| crystal | space group | case | functional | remark | result | lab value |
|---|---|---|---|---|---|---|
| Na2TlPSe4 | I-42m | - | PBEsol | - | volume 27.3 Å³/atom | - |
| tetragonal BaTiN2 | P4/nmm | - | TPSS | doubtful | electron effective mass 0.26 m_e | - |
| HfGeSi2O8 | Immm | - | PBEsol | - | formation energy -2.63 eV/atom | - |
| La2YFe3Si6 | C2/m | +2.25% shear strain between [100] and [010] | PBEsol | - | lowest optical phonon at the zone centre (negative if imaginary) 104.5 cm⁻¹ | - |
| monoclinic ordered Zr0.5Ti0.5Te2 | P2/m | -1% strain applied along the [001] axis | rVV10 | - | energy relative to the unstrained cell 0.637 meV/atom; uniaxial stress, positive in tension -0.686 GPa | - |
| ScSbNi2O6 | R3 | -1% biaxial strain in the (11-20) plane | SevenNet-l3i5 (machine-learned potential) | not the ground state | energy relative to the unstrained cell 1.855 meV/atom; mean in-plane stress, positive in tension -2.675 GPa | - |
| orthorhombic TiAl2 | Cmcm | using the MoAl2 cell parameters | LDA | - | density of states within about 0.2 eV of the Fermi level 0.654 states/eV per atom | - |
| orthorhombic ordered In0.4Ga0.6N | Imm2 | - | PBEsol | - | electron effective mass 0.07 m_e | - |
| rhombohedral Ga2PbBr6 | R3 | (0001)-plane biaxial strain: -3% | HSE06+D3 | without LO-TO splitting | highest zone-center phonon 313 cm-1 | - |
| hexagonal TiPt2Ga | P6_3/mmc | - | r²SCAN+SOC | - | density of states within about 0.2 eV of the Fermi level 0.460 states/eV per atom | - |
| tetragonal Nb2VZn | P4/mmm | - | MACE-MPA-0 (machine-learned potential) | - | lowest optical phonon at the zone centre (negative if imaginary) 83.70 cm⁻¹ | - |
| tetragonal Ti2CuIn | P4/mmm | - | r2SCAN | - | volume 16.7 Å³/atom | - |
| Sn4MgS5 | R-3m | - | HSE06 | - | volume 23.3 Å³/atom | - |
| InB4P2Sb3 | R3m | at 4 GPa | r2SCAN | - | density of states within about 0.2 eV of the Fermi level 0.084 states/eV per atom | - |
| CaPb2SnTe4 | P4/mmm | - | r2SCAN | - | hole mass (harmonic mean over directions) 0.147 m_e | - |
| cubic NiCuGaAl | F-43m | - | r2SCAN | - | electron-phonon coupling constant λ 0.317; electrons' mean free path at 300 K 16.80 nm | - |
| Cd2ZnSSe2 | P3m1 | - | r2SCAN | - | lattice constant a 4.156 Å; lattice constant c 10.26 Å; density 5.198 g/cm³; mean distance to the nearest neighbour 2.491 Å | - |
| orthorhombic ordered In0.25Al0.75Sb | Amm2 | - | M11 | - | calculated band gap 5.14 eV | - |
| trigonal Ru2CuAl3 | P3m1 | - | PBEsol | doubtful | resistivity times mean free path, ρλ (along c) 84.88 10⁻¹⁶ Ω m² | - |
| orthorhombic NbRuMo2 | Imm2 | - | HSE06 | - | volume 15.4 Å³/atom | - |
| tetragonal IrPt4 | I4/m | - | r2SCAN | without LO-TO splitting | highest zone-center phonon 175 cm-1 | - |
| MgCdSnS3 | P3m1 | +1% biaxial strain in the (11-20) plane, other dimensions held | LDA | - | energy relative to the unstrained cell 2.051 meV/atom; mean in-plane stress, positive in tension 1.685 GPa | - |
| hexagonal TaAs2 | P6_422 | - | PBEsol | - | density of states within about 0.2 eV of the Fermi level 0.537 states/eV per atom; shear modulus (Hill average) 56.34 GPa; Young's modulus (Hill average) 151.2 GPa; elastic constant C11 284.2 GPa; elastic constant C12 75.14 GPa; elastic constant C13 130.9 GPa | - |
| tetragonal TiPtNiZn | I-4m2 | - | LDA | doubtful: the average over energy may be far from the value at the Fermi level itself, and can even change the other way | density of states within about 0.2 eV of the Fermi level 0.685 states/eV per atom | - |
| hexagonal diamond Si | - | (10-10)-plane biaxial strain: +1.5% | GFN1-xTB (tight binding) | - | energy relative to the unstrained cell 5.151 meV/atom; mean in-plane stress, positive in tension 2.429 GPa | - |
| orthorhombic ordered Mg0.6Cd0.4O | Immm | using the Mg3Zn2O5 cell parameters | r2SCAN | - | mean distance to the nearest neighbour 2.037 Å; mean distance from the Cd site to its 6 nearest neighbours 2.226 Å | - |
| MgTiO3 | Cmc21 | - | PBEsol | - | formation energy -2.95 eV/atom | MgTiO3 (R-3): formation enthalpy = -1570 kJ/mol (298 K, Kubaschewski's thermochemical tables) |
| monoclinic Ba2V3O9 | P2_1 | +2.25% strain applied along the [001] axis | PBEsol | - | magnetic moment 0.07 μB/atom | - |
| AlHf4N4 | I4/m | at 16 GPa | HSEsol+SOC | - | density of states within about 0.2 eV of the Fermi level 0.326 states/eV per atom | - |
| kesterite-type Cu2ZnGeS4 | - | (110)-plane biaxial strain: -1.5% | r2SCAN | - | volume 18.2 Å³/atom | - |
| rhombohedral NaRhS2 | R-3m | - | r2SCAN | - | formation energy -0.69 eV/atom | - |
| trigonal CdBiAs | P3m1 | - | r2SCAN | - | volume 26.5 Å³/atom | - |